First-principles data

formula  symmetry  case  method  remark  result  observed
CoSrCO₂  P4/mmm, no. 123  -  GGA-PBE  -  magnetic moment 0.15 μB per atom  -
half-Heusler PtMgSb  F4̄3m, no. 216  -  GGA-PBE  -  formation energy -0.71 eV per atom  -
SnHfS₄  P3̄m1, no. 164  +2.4% biaxial strain parallel to (0001), zero out-of-plane strain  PBE+D3(BJ)  -  calculated band gap 0.93 eV  -
Ga₅Li₂  P4/mbm, no. 127  -  AM05  doubtful: the k-mesh, or the interpolation on it, may be too coarse  density of states within about 0.4 eV of the Fermi level 0.318 states/eV per atom  -
SnPbSSe  Pmm2, no. 25  (001)-plane biaxial strain: -0.75%  PET-OMat-S (machine-learned potential)  -  lowest optical phonon at the zone centre (negative if imaginary) 19.90 cm⁻¹  -
TiRh₂Mn  Fm3̄m, no. 225  -  GGA-PBEsol  -  volume 13.9 Å³ per atom  -
Ti₂CaBaO₆  P4mm, no. 99  -  MACE-MPA-0 (machine-learned potential)  without LO-TO splitting  highest zone-center phonon 741 cm⁻¹  -
Li₃CsS₂  P3̄m1, no. 164  (0001)-plane biaxial strain: +2%  r²SCAN  doubtful  hole mass (harmonic mean over directions) 2.656 m_e  -
Ag₂P  P6/mmm, no. 191  -  MACE-MPA-0 (machine-learned potential)  without LO-TO splitting  highest zone-center phonon 160 cm⁻¹  -
Sn₈AuSb  C222, no. 21  -  DFT-LDA  -  density of states within about 0.2 eV of the Fermi level 0.477 states/eV per atom  -
HfSiGe₂  R3m, no. 160  -  GGA-PBEsol  -  formation energy 0.35 eV per atom  -
AlHf  P6̄m2, no. 187  -2% axial strain in the [11̄00] direction  vdW-DF-cx  -  volume 19.2 Å³ per atom  -
Ta₂NaLiO₆  P4/mmm, no. 123  -  SevenNet-l3i5+D3(BJ) (machine-learned potential)  -  bulk modulus 201 GPa  -
Zn₂Hg₃CdS₆  P3m1, no. 156  -  PET-MAD-S 1.6 (machine-learned potential)  -  lowest optical phonon at the zone centre (negative if imaginary) 18.86 cm⁻¹  -
RbYAg8  C2/m  -  r2SCAN+SOC  -  calculated band gap 0.00 eV  -
KO₃Cl  Pnma, no. 62  under +2.25% shear between [001] and [100]  HSE06@PBE  doubtful: the step to a band edge, which was taken from another method's bands, may not hold here  calculated smallest direct gap 7.422 eV  unstrained KO3Cl (P21/m): band gap 8.0 eV (reflection and photoemission yield spectra)
YScAl2P4  R-3m  -  GGA-PBEsol  -  volume 17.9 Å³ per atom  -
VHfCN  R3m, no. 160  -  GGA-PBEsol  -  density 10.40 g/cm³; mean distance to the nearest neighbour 2.136 Å; lattice constant a 3.076 Å; lattice constant c 14.93 Å; mean distance from the V site to its 6 nearest neighbours 2.120 Å  -
PbInAg₆  P4/mmm, no. 123  -  GGA-PBEsol  -  volume 18.5 Å³ per atom  -
Sn₃SiC₄  Amm2, no. 38  Ima2 configuration  vdW-DF-cx  doubtful: it includes the strain energy of another functional's geometry  formation energy 0.65 eV per atom  -
In₂NSb  R3̄m, no. 166  -  GGA-PBE  -  volume 20.8 Å³ per atom  -
LaHg2  P6/mmm  -3% biaxial strain in the (0001) plane, other dimensions held  AM05  -  density of states within about 0.2 eV of the Fermi level 0.772 states/eV per atom; mean Fermi velocity 4.889 10⁵ m/s; energy relative to the unstrained cell 38.20 meV/atom; mean in-plane stress, positive in tension -9.026 GPa  -
PtPd2NiSi4  Pm  -  GGA-PBEsol  -  volume 14.0 Å³ per atom  -
SnGe2Si5  P3m1  at 6 GPa  r²SCAN  -  volume 20.9 Å³ per atom  -